Computed values

rev-vdW-DF2 predicts that MgGeO2 (Amm2, #38) has a reciprocal of the direction-averaged inverse hole effective mass of 0.540 m_0.
SevenNet-0 (machine-learned potential) gives Ge3Si (R3m) (+2.4% biaxial strain in the (11-20) plane, other dimensions held) a strain-induced change in total energy of 10.20 meV/atom and a mean biaxial stress (tension positive) of 2.832 GPa.
PBE predicts that NbTaLi2S6 (R3, #146) (remark: without LO-TO splitting) has a highest optical phonon frequency at Γ of 442 cm⁻¹.
PET-OMat-S (machine-learned potential) gives Bi2VK3O9 (P4/mmm, #123) a volume per atom of 14.5 Å^3/atom.
MACE-MPA-0 (machine-learned potential) gives Ta2CaBaO6 (I-42m, #121) (remark: without LO-TO splitting) a highest optical phonon frequency at Γ of 664 cm⁻¹.
vdW-DF-cx gives Mg2SiGeO6 (R3, #146) a conduction-band effective mass of 0.40 m_0.
HSE06@PBE gives HgSiN2 (I-42d, #122) (pressurized to 2.5 GPa) a calculated bandgap of 1.70 eV.
rSCAN predicts that VWSeTe3 (P3m1, #156) (lattice fixed to that of WMoSeTe3) has a largest on-site spin moment of 1.188 μ_B.
r2SCAN gives FeRuBi2O6 (R3, #146) an average DOS within approximately ±0.2 eV of the Fermi level of 0.358 states/eV per atom, a spin polarization ratio near the Fermi energy of -99.78 % and a largest on-site spin moment of 3.903 μ_B.
MACE-MPA-0 (machine-learned potential) predicts that WNbO5 (I4mm, #107) has a volume per atom of 19.2 Å^3/atom.
PBE predicts that Co2FeTe4 (C2/m, #12) has a magnetic moment of 0.20 μB per atom.
MACE-MPA-0 (machine-learned potential) gives BiSnNi3 (P-6m2, #187) a softest optical mode frequency at q = 0 (negative if unstable) of 57.47 cm⁻¹.
PBEsol gives Zn4MgO5 (I-4m2, #119) a ΔHf of -1.73 eV/atom.
PBEsol gives AlNi6Pd (P4/mmm, #123) a ΔHf of -0.18 eV/atom.
PET-MAD-S 1.6 (machine-learned potential) gives KSrN (P42/mmc) (remark: doubtful: the cell is unstable against strain in DFT) an elastic modulus C11 of 87.60 GPa, an elastic modulus C12 of 41.02 GPa, an elastic modulus C13 of 0.34 GPa, an elastic modulus C33 of 52.14 GPa and an elastic modulus C44 of -38.84 GPa.
PBEsol predicts that Sn3NiP4 (I-42m, #121) (remark: doubtful) has an average DOS within approximately ±0.2 eV of the Fermi level of 0.087 states/eV per atom.
PBE gives ZnCdSeTe (Pmm2, #25) a volume per atom of 29.6 Å^3/atom.
PBEsol predicts that Cu4Co4YLaAs4 (Pm, #6) has a ρ of 8.361 g/cc, a mean nearest-neighbour (NN) spacing of 2.460 Å, a unit cell dimension a of 7.256 Å, a b-axis length of 3.761 Å, a unit-cell parameter c of 7.404 Å and a lattice angle β of the conventional cell of 90.55 °.
LDA predicts that Pb2TiHfO6 (Pmm2) has a volume per atom of 13.0 Å^3/atom.
PBE predicts that Cu2NI (P-4m2, #115) has a calculated bandgap of 0.00 eV.
r2SCAN gives Ge2CO2 (I-4m2, #119) a calculated minimum direct band gap of 1.899 eV.
HSE06@PBE gives Cd2SrAs2 (P-3m1, #164) (-2.4% isotropic strain within the (0001) plane) a calculated bandgap of 0.95 eV.
PBEsol gives a free-standing 2D crystal of PtSe2 (+1.5% in-plane biaxial strain) (remark: without LO-TO splitting) a highest optical phonon frequency at Γ of 228 cm⁻¹.
CHGNet 0.3.0+D3(BJ) (machine-learned potential) predicts that Ga4In4SSe7 (Pm, #6) (+1.2% axial strain in the [010] direction) has a strain-induced change in total energy of 0.183 meV/atom and a uniaxial tensile stress (negative in compression) of 0.186 GPa.
EAM (force field) gives L12 FePd3 (Pm-3m, #221) a volume per atom of 14.0 Å^3/atom.
LAK predicts that YSc2N3 (P-3m1, #164) has a calculated minimum direct band gap of 1.313 eV.
rVV10 predicts that GeBiSb3S7 (P3m1) (at 1 GPa) has a volume change of -2.325 %.
r2SCAN predicts that Ir3PtSiGe3 (Pm, #6) has an average DOS within approximately ±0.2 eV of the Fermi level of 0.314 states/eV per atom.
PBEsol predicts that wurtzite GaAs (P63mc) (+3.6% uniaxial strain along [0001], other dimensions held) (remark: doubtful: the gap is so narrow that the bands may be crossed or inverted) has a calculated minimum direct band gap of 0.045 eV. Experiment gives unstrained GaAs (zincblende, F-43m) a band gap of 1.42 eV (300 K, spectroscopic ellipsometry).
LDA (VWN) gives WNbTe4 (P-6m2, #187) an average DOS within approximately ±0.2 eV of the Fermi level of 0.574 states/eV per atom.
HSE06@PBE predicts that a free-standing 2D crystal of Mo2Se3S has a calculated minimum direct band gap of 2.115 eV.
PBEsol predicts that α-LiH2N (+1.5% shear, axes [001] and [110]) has a conduction-band effective mass of 0.55 m_0.